Crystal; Symmetry; Case; Method; Atomic volume [Å^3/atom]; measured
SnHf2O; Fdd2; -; DFT-HSE06; 18.2; -
Zn2Pb4Se3Te3; C2/m; at 6 GPa; SevenNet-0 (machine-learned potential); 26.0; -
SnGeSeTe; R3m; -; DFT-HSE06; 27.7; -
Sn2HfSiO8; Pmmm; -; SevenNet-0 (machine-learned potential); 11.5; -
BiNi4Hf4Sb3; Fmm2; -; r²SCAN+D3(BJ); 20.8; -
TiZr3Se4; Fdd2; -2.4% biaxial strain in the (100) plane; DFT-PBEsol; 18.2; -
MgZn3SeTe3; Amm2; -; DFT-PBEsol; 27.7; -
Co3Si2; P4/mmm; -; DFT-r2SCAN; 10.5; -
InGaAl3Sb5; R3m; R3m order with 7% unlike pairs; DFT-r2SCAN; 30.5; -
Cu4O3; I41/amd; -1.5% uniaxial strain along [100]; MACE-MPA-0 (machine-learned potential); 12.3; unstrained Cu4O3 (I41/amd): volume = 12.09 Å³/atom (diffraction)
PbCa2Cl6; P-31m; +1.5% biaxial strain in the (0001) plane; rev-vdW-DF2; 29.3; -
GaCrF6; R-3; -; MACE-MPA-0 (machine-learned potential); 12.9; -
Ti5Co6Nb; Cmmm; at 4 GPa; DFT-PBEsol; 12.6; -
CsH5P2O8; P-1; +1.5% biaxial strain in the (100) plane; PET-OMat-S+D3(BJ) (machine-learned potential); 12.4; unstrained CsH5P2O8 (P-1): volume = 12.22 Å³/atom (diffraction)
Al4InPSb4; I-4; -; DFT-HSE06; 28.2; -
PbAl4Pt; P4/mmm; -; r²SCAN+SOC; 20.2; -
cubic perovskite NiAgF3; -; -; DFT-PBEsol; 12.0; -
Pd5Co3; P4/mmm; -; DFT-r2SCAN; 13.6; -
TaTiZr2S8; P-3m1; -; rev-vdW-DF2; 20.6; -
ScNaS2; R-3m; -; DFT-PBEsol; 19.7; -
GaCr4Mo; F-43m; -; optPBE-vdW; 12.9; -
NiAl8MoTa2; P3m1; -; DFT-r2SCAN; 14.9; -
alpha-lithium nitride; -; -; DFT-PBEsol; 10.8; volume = 11.36 Å³/atom (diffraction)
Hg2PdK2Cl8; C2/m; -; r²SCAN+rVV10; 25.7; -
Mo3TiSSe7; Pm; -; r²SCAN+D3(BJ); 20.4; -
VPt7Ge2; I4/mmm; -; MACE-MPA-0 (machine-learned potential); 16.2; -
Ti2P; Pnma; -; DFT-r2SCAN; 14.7; Ti2P (P-62m): volume = 14.75 Å³/atom (diffraction)
LaCuOSe; P4/nmm; -; r²SCAN+D4; 17.9; volume = 18.19 Å³/atom (diffraction)
Co2CrB4; Immm; -; HISS; 7.3; -
C2H8ClN5O; P-1; -4.5% uniaxial strain along [001]; HSE06+D3(BJ); 9.7; unstrained C2H8ClN5O (P-1): volume = 9.67 Å³/atom (120 K, diffraction)
In2Sc2Se3Te3; Pm; at 4 GPa; DFT-PBEsol; 23.3; -
In3Al2P3As2; R3m; -; PET-OMat-S+D3(BJ) (machine-learned potential); 24.4; -